Computed values

Calculations on the (1 0 1) face of Mo-Pt compound MoPt (P4/mmm) (11.3 Å thick) with PBEsol yield a surface energy of 2.50 J/m².
With vdW-DF3-opt2, we obtain for oxygen-site sulfur (SO) (next to 4 Ca) in Ca₂Ru₂O₇ (calcium ruthenium oxide) (I4₁/amd) (1 of 28 replaced) a density of states within about 0.4 eV of the Fermi level of 0.578 states/eV per atom.
With r2SCAN+SOC, we obtain for neutral antisite yttrium on the bismuth sublattice (YBi) in Y-Bi compound Y₄Bi₃ (I4̄3d) (28-atom cell, Y-rich growth conditions) (remark: doubtful: it includes the strain energy of another functional's geometry) a defect formation energy of 1.61 eV.
Calculations on the (101̄1) face of MgFe₆Ge₄ (magnesium iron germanide) (R3̄m) (12.6 Å thick) with PBEsol yield a calculated band gap of 0.00 eV.
Calculations on cobalt-site vanadium in D019 Co₃W (P6₃/mmc) (1 of 18 replaced) with PET-OMat-S (machine-learned potential) yield a substitution energy of 0.63 eV.
With HSE06, we obtain for the (112̄0) face of Co₂BiO₆ (cobalt bismuth oxide) (P3̄1m) (4.9 Å thick) an ionization potential of 7.38 eV.
Calculations on the Ta-Rh-Zn compound TaRh₂Zn (I4/mmm) with PBEsol (remark: without LO-TO splitting) yield a top optical phonon of 218 cm⁻¹.
Calculations on germanium-site sodium (NaGe) in pyrite-type GeN₂ (Pa3̄) (1 of 8 replaced) with r2SCAN yield a lattice constant a of 4.748 Å, a mean distance from the doped site to its 6 nearest neighbours of 2.214 Å and a change in volume per atom of 4.523 %.
With HSE06+D3, we obtain for a free-standing 2D crystal of STeW (Pm) (2 layers thick) a mean electron mass of 0.44 electron masses.
With PBEsol, we obtain for K₂PtSeTe (C2/m) a calculated band gap of 0.75 eV.
With r2SCAN+rVV10, we obtain for LaCo₄B₄ (lanthanum cobalt boride) (P4₂/n) a density of states within about 0.4 eV of the Fermi level of 0.506 states/eV per atom.
Calculations on the (1 1 0) face of O₇P₂Sr₂ (C2/m) (11.4 Å thick) with r2SCAN yield an ionization potential of 5.89 eV.
With r2SCAN+rVV10, we obtain for the (1 0 0) face of ScInCrF₆ (scandium indium chromium fluoride) (C2) (11.6 Å thick) a net moment of 0.44 μB per atom.
Calculations on the Nb-Mn-Ru compound Nb₆Mn₅Ru (Immm) with HISS yield a calculated band gap of 0.00 eV.
Calculations on the (112̄0) face of Mg₂SeTe (R3m) (15.3 Å thick) with HSE12 yield an ionization potential of 6.41 eV.
Calculations on SiSbTe3 (R-3) with LDA yield a calculated band gap of 0.28 eV. In the lab, it shows a band gap of 0.6 eV (powder, optical absorption edge).
With r2SCAN, we obtain for the (1 0 0) face of Ba₄BiOP (I4mm) (7.7 Å thick) a surface energy of 0.61 J/m².
Calculations on bismuth-site germanium (GeBi) in a sheet of BiSiTe₃ (1 of 6 replaced) with LDA (remark: doubtful) yield a net spin moment of the cell of 0.067 μB and a largest spin moment on one atom of 0.008 μB.
With r2SCAN, we obtain for tellurium-site phosphorus (PTe) in BiKSTe (R3m) (1 of 7 replaced) a net spin moment of the cell of 0.997 μB and a largest spin moment on one atom of 0.098 μB.
With r2SCAN, we obtain for Cs2I3BrF2 (I4mm) an energy of formation of -1.61 eV per atom.
With PBEsol, we obtain for a neutral nickel vacancy defect (VNi) in Y-Ni-In compound YNi₄In (F4̄3m) (24-atom cell, chemical potentials of the pure elements) a defect formation energy of 1.59 eV.
Calculations on the neutral oxygen self-interstitial (Oᵢ) in LiAlPb₂O₆ (lithium aluminum lead oxide) (R3) (40-atom cell, chemical potentials of the pure elements) with PBEsol yield a defect formation energy of 1.56 eV.
Calculations on the (110) surface of K2MnH6 (Fm-3m) (5.7 Å film) with HSE06 yield an ionization potential of 6.35 eV.
With HSEsol, we obtain for the (1 1 0) face of Mg-Zr-Pd compound MgZrPd₂ (P4/mmm) (4.5 Å thick) (remark: doubtful) a work function of 3.74 eV.
With PET-OMat-S (machine-learned potential), we obtain for the Pt-Ni compound PtNi₆ (R3̄m) a lowest optical phonon at the zone centre (negative if imaginary) of 51.98 cm⁻¹.
Calculations on magnesium-site germanium (GeMg) in hexagonal B₂Mg (1 of 8 replaced) with HSE06 yield a density of states within about 0.4 eV of the Fermi level of 0.174 states/eV per atom.
With HSE06, we obtain for Te substituting for Ge in post-perovskite MgGeO3 (Cmcm) (1 in 6) a substitution energy of 4.66 eV.
With PBEsol, we obtain for CaMgPt2Al2 (P-3m1) a density of states within about 0.2 eV of the Fermi level of 0.400 states/eV per atom, a shear modulus (Hill average) of 38.18 GPa, a Young's modulus (Hill average) of 98.73 GPa, an elastic constant C11 of 184.5 GPa, an elastic constant C12 of 83.17 GPa and an elastic constant C13 of 50.14 GPa.
Calculations on the (1 1 0) face of Ta-Fe compound TaFe (Pm3̄m) (6.4 Å thick) with HSE06 (remark: doubtful: it includes the strain energy of another functional's geometry) yield a surface energy of 2.76 J/m².
With LDA, we obtain for neutral antisite scandium on the iridium sublattice (ScIr) in Sc-Ir-In compound Sc₃Ir₂In₃ (P6̄2m) (24-atom cell, chemical potentials of the pure elements) (remark: doubtful: it includes the strain energy of another functional's geometry) a defect formation energy of 1.35 eV.
With HISS, we obtain for the (1 0 0) face of Fr₅AuBr₄ (francium gold bromide) (I4/mmm) (7.8 Å thick) an ionization potential of 4.41 eV.
Calculations on a neutral cobalt vacancy defect (VCo) (next to 6 Co, 1 Cu and 7 Ti) in Ti-Co-Cu compound Ti₃Co₄Cu (R3̄m) (32-atom cell, chemical potentials of the pure elements) with LDA (remark: doubtful: it includes the strain energy of another functional's geometry) yield a defect formation energy of 1.59 eV.